First-principles data

Crystal; Space group; Case; Method; Result; lab value
silver gallium telluride; P3m1; -; RPA@r²SCAN; formation energy from the elements -0.13 eV atom⁻¹; AgGaTe2 (I-42d): formation enthalpy -119.6 kJ/mol (298 K, EMF)
C6H10F6N2Si; P2/c; external pressure of 8 GPa; HSE06+D3; atomic volume 7.5 Å3/atom; C6H10F6N2Si (P2/c) at ambient pressure: volume 9.40 Å³/atom (100 K, diffraction)
Ca2HfO4; I4/mmm; -; MGGAC; computed direct gap Eg,dir 4.645 eV; -
calcium selenite; P21/c; +0.75% (010) biaxial strain; MACE-MPA-0 (machine-learned potential); "strain-induced change in total energy 0.471 meV atom⁻¹; direction-averaged in-plane stress σip (positive for tension) 0.656 GPa"; -